First-principles data

formula, symmetry, case, method, remark, result, measured
eta-Mn3N2, I4/mmm, -2.4% uniaxial strain along [001], PBEsol, -, DOS within ~0.4 eV of EF 0.657 states/eV per atom; highest Gamma-point phonon wavenumber of the calculated cell 678.1 cm-1; maximum local spin moment 2.373 μ_B, "unstrained Mn3N2 (I4/mmm): ordered moment = 3.4 μB (for Mn, 11 K, neutron powder diffraction)"
orthorhombic Co2NiCu3Zn3Al3, Cmm2, -, SevenNet-0 (machine-learned potential), -, bulk modulus K 129 GPa, -
monoclinic Ba4SnSiS8, Pm, -, r²SCAN+rVV10, -, V/N 28 Å^3/atom, -
CdTiN2, R-3m, -, PBEsol, without LO-TO splitting, maximum zone-center phonon frequency (no LO-TO splitting) 611 cm-1, -
tetragonal hafnium monosulfide, I4_1md, -, MACE-MPA-0+D3(BJ) (machine-learned potential), without LO-TO splitting, maximum zone-center phonon frequency (no LO-TO splitting) 286 cm-1, -
tetragonal LuAg2GaS4, I-4, -, HSE12s, -, lowest optical-branch frequency at the BZ center (negative for an imaginary mode) 38.09 cm-1, -
rhombohedral LaYCoNiSe6, R3, -, HSE06, -, ΔHf -1.1 eV per atom, -
orthorhombic VWCuPt, Pmmm, -, HSE06, -, DOS within ~0.2 eV of EF 0.669 states/eV per atom; mean magnitude of the group velocity on the Fermi surface 4.691 10⁵ m/s; shear modulus (VRH average) 82.77 GPa; E_Hill 223.4 GPa; Hill-averaged Poisson ratio 0.349; aggregate compressional wave velocity VP 4.911 km/s, -
4H-carborundum, -, "biaxial ε∥ = +1.5%, (10-10) plane", PET-OMAD-S (machine-learned potential), -, V/N 11 Å^3/atom, "unstrained SiC (27-layer polytype, R3m): volume = 10.34 Å³/atom (diffraction)"
monoclinic ScSbO4, P2/c, -, vdW-DF, doubtful, conduction-band effective mass 0.54 mₑ, -
cubic La3SnO, Pm-3m, -, PBEsol, without LO-TO splitting, maximum zone-center phonon frequency (no LO-TO splitting) 369 cm-1, -
tetragonal LaB2C2, I4/mcm, same cell size and shape as YB2C2, HSE06, -, theoretical bandgap 0.0 eV, -
rhombohedral Al2AsSb, R3m, -, PBEsol, -, ΔHf -0.2 eV per atom, -
Pt2P3N, P21, -3% uniaxial strain along [010], LDA, -, theoretical bandgap 0.2 eV, -
PtRhCuAl3, Pmm2, -, vdW-DF-cx, -, V/N 16 Å^3/atom, -
GaAl2InAs2PSb, Pm, -, LDA, -, V/N 24 Å^3/atom, -